Simulation summary

Q: What does LDA give for monoclinic ordered HgSe0.5S0.25Te0.25 in Pm, No. 6?
A: The E_form is -0.20 eV/atom.

Task: estimate the r2SCAN result for Ga3BP3Sb in Amm2.
Answer: theoretical band gap Eg 1.12 eV

Task: estimate the HSEsol result for Ag in Fm-3m (+3% biaxial strain in the (111) plane, other dimensions held).
Answer: theoretical band gap Eg 0.00 eV
Experiment gives unstrained Ag (Fm-3m) a band gap of 0 eV (a metal, no gap).

Task: estimate the HSEsol result for HfTa2TiN2 in Pm.
Answer: theoretical band gap Eg 0.00 eV

Q: What does r2SCAN give for 10H-SiC in P3m1, No. 156?
A: The mean atomic volume is 10.3 Å³ per atom.
Measurements on it find a volume of 10.34 Å³/atom (diffraction).

Q: What does PBEsol give for orthorhombic Al6PAs4Sb in Pmm2, No. 25?
A: The transverse sound velocity vt of the polycrystalline aggregate is 3.231 km/s and the θD^el is 374.0 K.

Q: What does PBEsol give for cubic MgTiIrAl in F-43m, No. 216 ((001) biaxial strain, ε = +1.6%)?
A: The energy relative to the unstrained structure is 3.915 meV/atom and the mean in-plane stress σ∥ (positive = tensile) is 2.714 GPa.

Task: estimate the HSE06 result for orthorhombic NaBiHf2O6 in Imm2, No. 44 (+2% uniaxial deformation along [001], cell otherwise fixed).
Answer: theoretical Eg^dir 4.812 eV, energy relative to the unstrained structure 3.035 meV/atom and uniaxial stress σ (positive in tension) 3.636 GPa

Q: What does PET-OMAD-S (machine-learned potential) give for LaYGaIn in F-43m?
A: The lowest zone-centre optic mode frequency (negative when imaginary) is 115.3 cm-1.

Q: What does SevenNet-l3i5 (machine-learned potential) give for orthorhombic Sr3Ga2SnGe in Imm2, No. 44?
A: The modulus of rigidity (Hill average) is 16.46 GPa, the Young's modulus (Voigt–Reuss–Hill average) is 42.74 GPa, the ν (Hill average) is 0.298, the longitudinal wave velocity of the polycrystalline aggregate is 3.485 km/s, the transverse sound velocity vt of the polycrystalline aggregate is 1.869 km/s and the θD^el is 200.2 K.

Q: What does PBEsol give for rhombohedral GaAl2B2P5 in R3m, No. 160?
A: The transverse sound velocity vt of the polycrystalline aggregate is 4.550 km/s and the θD^el is 588.7 K.

Task: estimate the r2SCAN result for tetragonal B2NP in P-4m2, No. 115.
Answer: unit-cell edge length a 2.904 angstrom, c 8.164 angstrom, ρ 3.213 g/cc, average nearest-neighbour interatomic distance 1.751 angstrom, minimum distance from B to its nearest neighbors 1.675 angstrom and maximum first-shell bond length around boron 1.888 angstrom